DFT results

With GGA-PBE, we obtain for PtIr2Mg5 (space group I4_1/amd, #141) (compare: mixture) a V_atom (PBE) of 16.30 Å³/atom and a formation energy (DFT-PBE) of -0.429 eV atom⁻¹.

With GGA-PBE, we obtain for Be2LiNaN2 (space group Aea2, #41) (compare: mixture) a V_atom (PBE) of 11.24 Å³/atom and a formation energy (DFT-PBE) of -0.715 eV atom⁻¹.

Calculations on epsilon-ZrH2 (compare: elements) with GGA-PBE yield a V_atom (PBE) of 9.20 Å³/atom and a formation energy (DFT-PBE) of -0.575 eV atom⁻¹. Experiment gives ZrH2 (I4/mmm) a volume of 9.25 Å³/atom (diffraction) and a formation enthalpy of -169 kJ/mol (single crystal, 298 K).

Calculations on Na3AsF6 (space group C2/m, #12) (compare: mixture) with GGA-PBE yield a V_atom (PBE) of 15.67 Å³/atom and a formation energy (DFT-PBE) of -2.473 eV atom⁻¹.